K2MgCdSb2 (P-4m2) was studied in WC, where its V/N equals 30.9 Å³ per atom. Within r²SCAN+SOC, orthorhombic In3Ga3NAs5 (Pmm2) is found to have a V/N of 23.2 Å³ per atom. Within r2SCAN meta-GGA, LiLa2CuO2S2 (P-4m2) (+1.6% biaxial strain in the (100) plane) is found to have a lattice parameter c of 8.698 Å, a crystal density of 5.267 g/cm³, a mean nearest-neighbour distance of 2.381 Å, a shortest bond length from O to its first coordination sphere of 2.354 Å, a maximum distance from O to its first-shell neighbors of 2.387 Å and a lattice strain perpendicular to the (100) planes of -0.834 %. chalcopyrite cadmium germanium phosphide (I-42d) was studied in r2SCAN meta-GGA, where its cell parameter a equals 5.760 Å, its lattice parameter c equals 10.83 Å, its crystal density equals 4.565 g/cm³ and its mean nearest-neighbour distance equals 2.394 Å. In experiments on it, a = 5.741, c = 10.775 Å and the density is 4.48 g/cm³ (chalcopyrite). rhombohedral dititanium nitride (R-3m) (with the lattice vectors of Hf2N) was studied in HSE06 hybrid DFT, where its computed VBM–CBM gap equals 0.00 eV. tetragonal Pd6CuNiZn4 (I4/mmm) was studied in SevenNet-l3i5 (machine-learned potential), where its V/N equals 14.1 Å³ per atom. Within r2SCAN meta-GGA, monoclinic La3YSc2Se3S3 (Cm) (with the lattice vectors of La3YLu2Se3S3) is found to have a lowest Γ-point phonon frequency excluding acoustic modes (imaginary reported as negative) of 82.38 1/cm. Within r2SCAN meta-GGA, tetragonal HfTiMoZn (P4mm) is found to have a crystal density of 9.485 g/cm³, a mean nearest-neighbour distance of 2.760 Å, a cell parameter a of 3.296 Å, a lattice parameter c of 6.249 Å and a mean bond length between the Zn site and its 14 nearest neighbours of 3.015 Å. rhombohedral Li2TiI6 (R-3) was studied in DFT-LDA, where its V/N equals 29.5 Å³ per atom. Within PBEsol+D3, tetragonal BSi2As (I-42d) is found to have a V/N of 16.3 Å³ per atom. Within r2SCAN meta-GGA, IrPS (Pmn21) is found to have a lowest Γ-point phonon frequency excluding acoustic modes (imaginary reported as negative) of 132.9 1/cm, an isotropic average of the lattice thermal conductivity tensor at 300 K of 55.22 W/m·K and an isotopically pure lattice thermal conductivity κ_pure at 300 K, averaged over x, y and z of 56.40 W/m·K. In2SiO5 (Cmcm) was studied in DD-RSH-CAM+SOC, where its computed Eg (direct) equals 5.244 eV. Within HSEsol, tetragonal Tl3BiSe4 (I4/mmm) is found to have a V/N of 27.1 Å³ per atom. Within PET-OMAD-S (machine-learned potential), ZnScS2 (R-3m) is found to have a lowest Γ-point phonon frequency excluding acoustic modes (imaginary reported as negative) of 90.32 1/cm. cubic TiTaNbIr (F-43m) (-1% equibiaxial strain in (001)) was studied in HSE06 hybrid DFT (remark: without LO-TO splitting), where its highest Γ-point phonon frequency equals 264 1/cm. Within r2SCAN meta-GGA, rhombohedral Na4ZnAs2 (R-3m) (-2.4% (0001) biaxial strain, out-of-plane dimension fixed) is found to have a strain energy of 5.947 meV per atom and a mean biaxial stress (tension positive) of -1.572 GPa. Within r2SCAN meta-GGA, Al3B3As4Sb2 (P3m1) (+1.5% biaxial strain in the (0001) plane) is found to have a cell parameter a of 3.868 Å, a lattice parameter c of 18.98 Å, a crystal density of 4.434 g/cm³, a mean nearest-neighbour distance of 2.299 Å, a shortest bond length from Sb to its first coordination sphere of 2.270 Å and a maximum distance from Sb to its first-shell neighbors of 2.535 Å. Within HSE06 hybrid DFT, cubic Cu6MgAl (Fm-3m) is found to have a B0 of 110 GPa. trigonal H2As2ZrO6 (P-3) was studied in SevenNet-0+D3(BJ) (machine-learned potential), where its elastic stiffness constant C44 equals 16.01 GPa, its highest phonon frequency at q = 0 for the cell used in the calculation equals 2185 1/cm and its isotropic Poisson ratio (VRH) equals -0.080. tetragonal BaO2 (I4/mmm) (-2% uniaxial strain along [100]) was studied in PET-MAD-S 1.6 (machine-learned potential), where its isotropic average of the lattice thermal conductivity tensor at 300 K equals 6.480 W/m·K, its phonon thermal conductivity κph in the plane normal to c at 300 K equals 6.800 W/m·K, its c-axis lattice thermal conductivity at 300 K equals 5.840 W/m·K and its isotopically pure lattice thermal conductivity κ_pure at 300 K, averaged over x, y and z equals 6.505 W/m·K. Within PET-OMat-S (machine-learned potential), Heusler Co2MnGa (+1.5% axial strain in the [111] direction) is found to have a strain energy of 2.584 meV per atom and a uniaxial stress (tension positive) of 4.699 GPa. orthorhombic Nb3Al5 (Fmm2) was studied in r2SCAN meta-GGA (remark: doubtful), where its room-temperature resistivity equals 160.9 μΩ cm. Within SevenNet-l3i5 (machine-learned potential), tetragonal sodium tellurate (I4/mmm) is found to have a ΔHf of -1.32 eV atom⁻¹. Measurements on Na2TeO4 (phase not stated) find a formation enthalpy of -1270.7 kJ/mol, or -1.8814 eV/atom (298 K). tetragonal HfLiNi (I4mm) was studied in HSE06 hybrid DFT, where its mean density of states in a window of roughly ±0.2 eV centred on EF equals 0.293 states/eV per atom and its avg. Fermi velocity vF equals 5.772 10⁵ m/s.